Calculated properties

GGA-PBEsol gives orthorhombic Fe₂AlB₂ in #65 (remark: the magnetic order is undecided) a net magnetic moment of 0.47 μB/atom. Experimentally, it has a net moment of 0.48 μB/atom (at 2 K, by magnetometry, on a single crystal).

r²SCAN gives orthorhombic PdGeO₄ in #65 a net magnetic moment of 0.00 μB/atom.

HSEsol gives monoclinic Cs₂ZnSb₂Te₅ in #11 a net magnetic moment of 0.00 μB/atom.

r2SCAN+U gives orthorhombic Lu₂NiO₄ in #66 a net magnetic moment of 0.00 μB/atom.

r2SCAN+rVV10 gives Ga2SiS5 in Cmc21 a net magnetic moment of 0.00 μB/atom.

r²SCAN gives orthorhombic LaCoHf₂N₄ in #71 a net magnetic moment of 0.00 μB/atom.

r²SCAN predicts that orthorhombic NiPt in #51 has a net magnetic moment of 0.68 μB/atom. Measurements on NiPt (disordered, Fm-3m) find a saturation moment per atom of 0.25 μB (disordered, vibrating sample magnetometer).

r2SCAN+rVV10 gives monoclinic Sn₂O in #14 a net magnetic moment of 0.00 μB/atom.

r2SCAN+rVV10 gives Ni2Sc2Te5 in Cm a net magnetic moment of 0.00 μB/atom.

r2SCAN+rVV10 gives orthorhombic Sc₂GeS₅ in #25 a net magnetic moment of 0.00 μB/atom.

r²SCAN predicts that ScCo2Si in Fm-3m has a net magnetic moment of 0.00 μB/atom.

r2SCAN+rVV10 predicts that Ga2Sn2O5 in P2/c has a net magnetic moment of 0.00 μB/atom.

r²SCAN predicts that monoclinic BaSrZrO₄ in #8 has a net magnetic moment of 0.00 μB/atom.

r2SCAN+rVV10 gives rhombohedral Sc₃RhO₆ in #146 a net magnetic moment of 0.00 μB/atom.

r2SCAN+rVV10 predicts that orthorhombic ZnGa₂SiS₆ in #43 has a net magnetic moment of 0.00 μB/atom.

r2SCAN+U predicts that monoclinic Cu₃HgMnSbO₆ in #5 (remark: the magnetic order is undecided) has a net magnetic moment of 0.00 μB/atom.